First-principles data

Calculations on a (311)-oriented surface of L12 SnPt$_3$ (3.6 Å thick layer) with DFT-PBEsol yield a specific surface energy of 1.7 J m⁻².
With DFT-HSE06, we obtain for a (100)-oriented surface of Zn$_4$HgS$_3$Se$_2$ (space group No. 44) (5.9 Å thick layer) a specific surface energy of 0.4 J m⁻².
With DFT-r2SCAN, we obtain for the (100) surface of ScPd2In7 (space group I4/mmm) (9.0 Å film) a specific surface energy of 0.9 J m⁻².
With DFT (LDA), we obtain for a (100)-oriented surface of SrO$_2$ (space group No. 63) (12.9 Å thick layer) (remark: doubtful: it includes the strain energy of another functional's geometry) a specific surface energy of 0.5 J m⁻².
With DFT-HSE06, we obtain for a Nb substitutional on W (NbW) in W$_2$Ta$_3$ (space group No. 139) (on 1 of 10 sublattice sites) an energy of substitution of 0.3 eV.
Calculations on a neutral S vacancy (VS) (next to 1 Cr, 1 Mg and 2 Mn) in Mn$_3$CrMg$_2$S$_8$ (space group No. 166) (28-atom simulation cell) with DFT-HSE06 yield a density of states within about 0.4 eV of the Fermi energy of 0.187 states/eV per atom, a spin polarisation near the Fermi level of 93.91 %, a cell spin magnetic moment of 30 Bohr magnetons and a largest atomic spin magnetic moment of 4.083 Bohr magnetons.
With SevenNet-0 (machine-learned potential), we obtain for AlAu$_3$Pd (space group No. 12) a polycrystalline shear modulus in the Voigt-Reuss-Hill approximation of 12.54 GPa, a Young's modulus (Voigt–Reuss–Hill average) of 36.40 GPa, a ν (Hill average) of 0.452, an isotropic aggregate V$_P$ of 3.162 km s⁻¹, a transverse sound velocity v$_t$ of the polycrystalline aggregate of 0.940 km s⁻¹ and a Debye temperature derived from elastic moduli of 124.2 K.
Calculations on Mn substituting for Si in SrSiO3 (space group Pm-3m) (1 in 8) with PBEsol+SOC yield a cell spin magnetic moment of 2.999 Bohr magnetons, a largest atomic spin magnetic moment of 2.530 Bohr magnetons and a maximum magnitude of the site-projected orbital moment of 0.027 Bohr magnetons.
With DFT-PBEsol, we obtain for a Hf substitutional on Bi (HfBi) in anti-ThCr2Si2-type BiLa$_2$O$_2$ (doped with 11.1% hafnium) a density of states within about 0.4 eV of the Fermi energy of 0.304 states/eV per atom.
Calculations on the (010) surface of Ni3Sb2As2 (space group P21/c) (15.9 Å film) with DFT-r2SCAN yield a density of states within about 0.2 eV of the Fermi energy of 0.526 states/eV per atom.
With DFT-PBEsol, we obtain for Li$_2$KSbSe$_4$ (space group No. 121) a Debye temperature derived from elastic moduli of 193.4 K.
With DFT-HSE06, we obtain for Zn$_4$Mg$_4$SeTe$_7$ (space group No. 25) a ρ of 4.532 g/cm³, an average nearest-neighbor distance ⟨d$_{NN}$⟩ of 2.658 angstrom, an a-axis length of 4.399 angstrom, a cell length b of 8.826 angstrom, a c of 12.56 angstrom and a mean separation ⟨d⟩ between magnesium and its 4 closest neighbors of 2.755 angstrom.
Calculations on the (100) surface of LaTi2Ga4 (space group I4/mmm) (3.4 Å film) with r2SCAN+SOC yield an electron work function of 4.5 eV.
Calculations on 2H-WTe$_2$ (space group No. 194) with DFT-HSE06 yield a calculated largest eigenvalue gap in the neighborhood of the Fermi level of 1.228 eV and a calculated highest occupied to lowest unoccupied eigenvalue gap of 1.228 eV. In experiments on WTe2 (6-layer polytype, Pmn21), the band gap is 0.03 eV (film, doped, 2 layers, 10 K, ARPES).
With r2SCAN+D3(BJ), we obtain for a neutral C vacancy (VC) (5-fold site) in ordered Cs$_{0.5}$Na$_{0.5}$C (space group No. 57) (32-atom simulation cell) (remark: doubtful: differences from other cells or methods may come from unequal k-meshes, smearings or other settings) a largest atomic spin magnetic moment of 1.454 Bohr magnetons.
With DFT-PBEsol, we obtain for Ni$_2$CoMn (space group No. 139) a ΔE$_f$ of 0.0 eV per atom.
Calculations on Sn3Ge4 (space group C2/m) with DFT-r2SCAN yield an a-axis length of 14.21 angstrom, a cell length b of 4.289 angstrom, a c of 12.88 angstrom, a ρ of 5.496 g/cm³, an average nearest-neighbor distance ⟨d$_{NN}$⟩ of 2.577 angstrom and a β angle of the conventional unit cell of 95.86 degrees.
With DFT-HSE06, we obtain for a (11$\bar{2}$0)-oriented surface of Ce$_2$N$_2$Se (space group No. 164) (5.8 Å thick layer) a specific surface energy of 1.0 J m⁻².
Calculations on the (10-10) surface of ScPd2Ga (space group P63/mmc) (3.7 Å film) with DFT-PBEsol yield a specific surface energy of 1.9 J m⁻².
With PBEsol+DMFT, we obtain for MoHfBa$_2$O$_6$ (space group No. 225) a largest lasting magnetic moment of any d shell in the paramagnetic regime of 1.680 Bohr magnetons and a max. d-shell μ$_{inst}$ of 2.117 Bohr magnetons.
With DFT-r2SCAN, we obtain for B8 AlP a density of states within about 0.4 eV of the Fermi energy of 0.150 states/eV per atom.
With DFT-PBEsol, we obtain for Pd$_8$PtAs$_2$ (space group No. 12) a Debye temperature derived from elastic moduli of 236.0 K.
Calculations on a neutral Ni vacancy (VNi) (8-fold site) in Ni$_3$Si$_4$ (space group No. 2) (35-atom simulation cell, Ni-rich chemical potentials) with SevenNet-l3i5 (machine-learned potential) yield a formation enthalpy of 1.9 eV.
Calculations on a neutral Nb-on-Ta antisite defect (NbTa) in SnNbTa (space group No. 107) (27-atom simulation cell) with v2-sregTM yield a density of states within about 0.4 eV of the Fermi energy of 0.519 states/eV per atom.